{"compound": "fluorite calcium difluoride", "system": "+1.5% uniaxial strain along [110]", "experiment": "unstrained CaF2 (Fm-3m): exciton binding energy = 1 eV (single crystal, from exciton peak to conduction band bottom, spectra accuracy about 0.6 eV, X-ray emission/quantum yield spectra); unstrained CaF2 (fluorite, Fm-3m): refractive index = 1.43 (at 1000 nm)", "method": "HSE06+BSE", "binding energy of the lowest direct exciton [eV]": 1.316, "energy of the lowest bright exciton [eV]": 8.310, "refractive index at 589 nm with excitons": 1.572}
{"compound": "L10 AuCu", "system": "-1.6% uniaxial strain along [001]", "experiment": "unstrained AuCu (P4/mmm): volume = 14.39 Å³/atom (diffraction)", "method": "N12", "volume [Å³/atom]": 14.5}